Simulation summary

| Formula | Symmetry | System | Functional | Remark | Result | experiment |
|---|---|---|---|---|---|---|
| IrAl2 | P4/mmm, #123 | +1.5% uniaxial strain along [110] | DFT-PBEsol | - | average lateral strain -0.530 % | - |
| ScAg2Mg | Fm-3m, #225 | -3.6% biaxial strain in the (110) plane | PET-OMAD-S (machine-learned potential) | - | energy relative to the unstrained structure 24.40 meV atom⁻¹; mean in-plane stress σ∥ (positive = tensile) -6.492 GPa | - |
| In3GaPSb3 | Pmm2 | - | DFT-PBE | - | longest In bond length in the first coordination shell 2.837 Å | - |
| cubic cesium tin iodide | Pm-3m, #221 | -2.4% biaxial strain in the (111) plane, other dimensions held | B3PW91 | - | calculated E_gap 0.00 eV | - |
| Pb2HgB2O6 | R-3m | - | mBJ | - | electron band mass 0.57 m_0 | - |
| silicon diselenide | Ibam, #72 | - | rev-vdW-DF2 | - | calculated smallest direct gap 1.694 eV | - |
| L10 MnNi | - | at 9 GPa | DFT-PBE | doubtful: the run may have ended in a false, metastable or unconverged electronic or spin state | cell volume per atom 11.0 A^3/atom | MnNi (P4/mmm) at ambient pressure: volume = 11.89 Å³/atom (diffraction) |
| PbGe2C | P3m1 | -2% biaxial strain in the (0001) plane | rev-vdW-DF2 | - | average DOS within approximately ±0.2 eV of the Fermi level 0.444 states/eV per atom; ⟨vF⟩ 5.661 10⁵ m/s; mean in-plane stress σ∥ (positive = tensile) -4.467 GPa | - |